Simulation summary

the Mn-Cr-Ga compound MnCrGa2 in Fm-3m (+1.5% shear strain between [110] and [001]) was studied in LDA, where its calculated bandgap energy equals 0.0 eV.

In experiments on unstrained GaP (zincblende, F-43m), the band gap is 2.27 eV (300 K). Within GW (G0W0 from PBE), GaP in R-3m (+1.5% biaxial strain in the (0001) plane) is found to have a calculated bandgap energy of 1.4 eV.

Within PBEsol, ZrRuN2 in P-3m1 is found to have a calculated bandgap energy of 0.0 eV.

Within GW (G0W0 from PBE), TaSbO5 in Pm (+1.6% biaxial strain in the (100) plane) is found to have a calculated bandgap energy of 3.0 eV.

Measurements on In0.5Ga0.5N (alloy, wurtzite, P63mc) find a band gap of 1.75 eV (film, 295 K, optical absorption). ordered In0.5Ga0.5N in Pmn21 (-1% biaxial strain in the (001) plane) was studied in LDA, where its calculated bandgap energy equals 0.4 eV.

Within HSE06@PBE, cubic perovskite cesium cadmium fluoride in Pm-3m is found to have a calculated bandgap energy of 5.2 eV.

As measured, unstrained GaLaO3 (orthorhombic perovskite, Pnma) has a band gap of 4.4 eV. rhombohedral GaLaO3 in R-3c (+2.4% biaxial strain in the (0001) plane, other dimensions held) was studied in PBE, where its calculated bandgap energy equals 2.8 eV.

Experiment gives Mg0.5Zn0.5O (alloy, P63mc) a band gap of 4.5 eV (film). ordered Mg0.5Zn0.5O in Cm (+4.5% uniaxial strain along [001]) was studied in HSE06@PBE, where its calculated bandgap energy equals 3.5 eV.